{"compound": "LiMgAuSe2", "space_group": "Pccm", "method": "HSE06 hybrid DFT", "calculated min. direct gap [eV]": 3.285}
{"compound": "ScB4N5", "space_group": "I-4m2", "system": "cell parameters taken from AlB4N5", "method": "HSE06 hybrid DFT", "calculated min. direct gap [eV]": 2.263}
{"compound": "Zr2SnPtS8", "space_group": "P3m1", "method": "DFT-LDA", "calculated min. direct gap [eV]": 1.132}
{"compound": "ordered BaZn0.75Hg0.25As", "space_group": "P1", "method": "HSE06 hybrid DFT", "calculated min. direct gap [eV]": 1.123}
{"compound": "ordered Sn0.25Si0.75", "space_group": "Cm", "system": "under biaxial strain of +3% in the (001) plane", "method": "r2SCANh", "calculated min. direct gap [eV]": 1.161}
{"compound": "Ca3SnSe4", "space_group": "P4/mmm", "method": "HSEsol", "calculated min. direct gap [eV]": 0.599}
{"compound": "InTaO4", "space_group": "Cmmm", "system": "+2% uniaxial strain along [100]", "method": "DFT (PBEsol)", "calculated min. direct gap [eV]": 2.312}
{"compound": "zinc blende Si0.5Ge0.5", "space_group": "F-43m", "system": "+2.4% shear, axes [001] and [110]", "method": "r2SCANh", "calculated min. direct gap [eV]": 2.533, "strain energy [meV per atom]": 2.998, "σ_shear [GPa]": 1.893}
{"compound": "Bi3AlSe6", "space_group": "R3m", "method": "DD-r2SCANH+SOC", "remark": "doubtful: the k-points may have missed a band edge, or a crossing of bands", "calculated min. direct gap [eV]": 0.481}
{"compound": "silver thiogallate", "space_group": "R-3m", "method": "HSE06 hybrid DFT", "calculated min. direct gap [eV]": 2.313, "expt.": "AgGaS2 (chalcopyrite, I-42d): band gap = 2.75 eV"}
{"compound": "Ba2WO5", "space_group": "Pnma", "system": "uniaxially strained by +3% along [001]", "method": "DSH", "calculated min. direct gap [eV]": 5.554, "expt.": "unstrained Ba2WO5 (Pnma): band gap = 3.9 eV (powder, UV-vis diffuse reflectance)"}
{"compound": "NaLi2AcP2", "space_group": "P-3m1", "method": "mBJ", "calculated min. direct gap [eV]": 1.834}
{"compound": "InGa2P2Bi", "space_group": "Cm", "method": "HISS", "calculated min. direct gap [eV]": 0.596}
{"compound": "Cs2K3LiF6", "space_group": "C2", "method": "HISS", "calculated min. direct gap [eV]": 8.308}
{"compound": "YNaSSe", "space_group": "Cmm2", "system": "on the lattice of YAgSSe", "method": "GW (G0W0@PBEsol)", "calculated min. direct gap [eV]": 3.193}
{"compound": "InGa4AlSb6", "space_group": "P3m1", "method": "HSE06 hybrid DFT", "calculated min. direct gap [eV]": 0.539}
{"compound": "strontium telluride", "space_group": "P63/mmc", "method": "RS-DDH", "calculated min. direct gap [eV]": 3.112, "expt.": "SrTe (Fm-3m): smallest direct gap = 3.6 eV (optical spectroscopy)"}
{"compound": "NaLiO", "space_group": "F-43m", "method": "HSE06 hybrid DFT", "calculated min. direct gap [eV]": 4.642}
{"compound": "Ga2CS", "space_group": "I-42d", "system": "under biaxial strain of -2.4% in the (100) plane", "method": "HSE06 hybrid DFT", "calculated min. direct gap [eV]": 2.334}
{"compound": "gamma-magnesium orthogermanate", "system": "uniaxially strained by +1.2% along [001]", "method": "DFT (PBEsol)", "calculated min. direct gap [eV]": 3.188, "expt.": "Mg2GeO4 (spinel, Fd-3m): optical gap = 5.1 eV (film, spectroscopic ellipsometry)"}
{"compound": "CaLa2TiO6", "space_group": "R3", "method": "r2SCAN meta-GGA", "remark": "doubtful", "calculated min. direct gap [eV]": 3.776}
{"compound": "ordered KNa0.5Li0.5ZnS2", "space_group": "C222", "method": "r2SCAN meta-GGA", "calculated min. direct gap [eV]": 2.723}
{"compound": "ordered WSe1.5Te0.5", "space_group": "P3m1", "system": "under biaxial strain of +1.5% in the (0001) plane", "method": "GW (G0W0@PBEsol)", "calculated min. direct gap [eV]": 1.306}
{"compound": "rhombohedral BaTiO3", "space_group": "R3m", "system": "at 8 GPa", "method": "HSE06 hybrid DFT", "calculated min. direct gap [eV]": 3.470, "expt.": "BaTiO3 (tetragonal, P4mm) at ambient pressure: smallest direct gap = 3.05 eV (single crystal, 298 K, from k^2 extrapolation, optical absorption edge)"}